According to DFT-LDA, titanium carbide (TiC) (space group P-6m2) has an atomic volume of 10.3 A^3/atom. When TiC (Fm-3m) is measured, the volume is 10.13 Å³/atom (diffraction).

At the PBEsol+D3(BJ) level, Zn5S4Se (space group R3m) shows an atomic volume of 19.8 A^3/atom.

According to SevenNet-l3i5+D3(BJ) (machine-learned potential), cadmium zinc telluride (CdZn2Te3) (space group Cc) (-1.5% isotropic strain within the (001) plane) has an atomic volume of 29.7 A^3/atom.

According to DFT (PBEsol), the Fe-Pb compound FePb (space group Cmmm) has an atomic volume of 19.1 A^3/atom.

At the DFT (r2SCAN) level, Sr2Ca2Ru4SiGe3 (space group I4mm) shows an atomic volume of 21.8 A^3/atom.

According to BEEF-vdW, lithium cesium chloride (Li2CsCl3) (space group Immm) has an atomic volume of 25.5 A^3/atom.

According to DFT (r2SCAN), Na2WO4 (space group I-42m) has an atomic volume of 18.8 A^3/atom. When Na2WO4 (Fd-3m) is measured, the volume is 13.59 Å³/atom (298 K, diffraction).

At the hybrid DFT (HSE06) level, Sc4S (space group R-3m) (at 1 GPa) shows an atomic volume of 22.4 A^3/atom.

At the hybrid DFT (HSE06) level, the Y-Cu-Ga compound YCuGa5 (space group P4/mmm) shows an atomic volume of 18.1 A^3/atom.

At the DFT (r2SCAN) level, barium lanthanum selenide (BaLa2Se3) (space group P-3m1) shows an atomic volume of 30.7 A^3/atom.

According to DFT (r2SCAN), PbSnSSe (space group C2/m) has an atomic volume of 27.0 A^3/atom.

At the hybrid DFT (HSE06) level, InGa2AlSb2As2 (space group Cm) shows an atomic volume of 27.2 A^3/atom.